Calculated properties

ZrNI (I-4m2)
functional: r2SCAN meta-GGA
electronic permittivity: 5.92

NaYF4 (P4/mmm)
functional: HSE06 hybrid DFT
calculated band gap: 9.2 eV

Li2SrF4 (I422)
functional: r2SCAN meta-GGA
density: 3.38 g/cm³
cohesive energy: 4.71 eV/atom

Ba5Ac2Nb16O40 (Pm)
functional: r2SCAN meta-GGA
volume: 14 Å³/atom

AuInSiTe4 (I-4)
functional: r2SCAN meta-GGA
volume: 33 Å³/atom

TaPtTe5 (Cmcm)
functional: r2SCAN+rVV10, from the Fermi surface
mean plasma frequency: 3.07 eV

Rb2GeBr2Cl2 (Fmm2)
functional: r2SCAN+rVV10
remark: without LO-TO splitting
highest zone-center phonon frequency: 171 cm-1

Li3NbSe4 (Pmn21)
functional: r2SCAN+rVV10
volume: 25 Å³/atom

BaSi2 (P63/mmc)
functional: r2SCAN meta-GGA
formation energy: -0.4 eV/atom
experiment: BaSi2 (Pnma): formation enthalpy -140 kJ/mol (powder, Knudsen effusion vapour pressures)

BiCd2As3Cl4 (Pm)
functional: r2SCAN+D4
mean electron effective mass: 0.16 m_e

HgCdP4 (Pc)
functional: DD-RSH-CAM with spin-orbit coupling
calculated band gap: 2.0 eV

B3AsSe6 (Pa-3), gap: HSE06, wavelength: 405, thickness: 500
functional: r2SCAN with independent particles and HSE06's gap, at long wavelengths
long-wave refractive index by independent particles: 2.20
long-wave birefringence by independent particles: 0.000

AgInS2 (R-3m)
functional: r2SCAN+rVV10
calculated band gap: 0.3 eV
experiment: AgInS2 (chalcopyrite, I-42d): band gap 1.9 eV (direct, at unspecified low temperature, electroreflectance)

LaY (P63/mmc)
functional: r2SCAN meta-GGA
volume: 35 Å³/atom

ZnBeSi2O6 (C222)
functional: r2SCAN meta-GGA
net magnetic moment: 0.0 μB/atom

NaCl-type scandium monosulfide
functional: phonons alone in r2SCAN, at 300 K
mean free path of electrons at 300 K in r2SCAN: 2.7 nm